Simulation summary

When ordered Cs1.5Rb0.5AuSb in Pm is calculated with r²SCAN+SOC, the hole mass (harmonic mean over directions) is 1.198 m_e.
When CuHg2BS4 in I-4 (ε_[100] = +0.75%, uniaxial) is calculated with r²SCAN (remark: without LO-TO splitting), the highest zone-center phonon frequency is 598 cm⁻¹.
We ran r²SCAN on CsHgBiBr3Cl3 in P1 and found that its formation energy is -1.23 eV per atom.
We ran HSE on Ra2SrWO6 in C2/m and found that its computed smallest direct gap is 4.298 eV.
When Ga2InAsSb2 in Imm2 (ε_[001] = +3%, uniaxial) is calculated with N12, the lowest optical phonon at the zone centre (negative if imaginary) is 49.53 cm⁻¹.
We ran r²SCAN on ordered Sn0.25Ge0.75O2 in C2/m and found that its lowest optical phonon at the zone centre (negative if imaginary) is 149.5 cm⁻¹, its mean lattice thermal conductivity at 300 K is 24.93 W/(m K) and its mean lattice thermal conductivity at 300 K with a single isotope of each element is 25.91 W/(m K).
We ran HLE16 on Al2AsPSe6Te2 in P1 and found that its computed band gap is 0.83 eV.
When InAl4N5 in Imm2 (-3% biaxial strain in the (001) plane) is calculated with HSE, the computed smallest direct gap is 3.447 eV. Measurements on Al0.8In0.2N (alloy, P63mc) find a band gap of 4.24 eV (film, along c, 300 K, spectroscopic ellipsometry).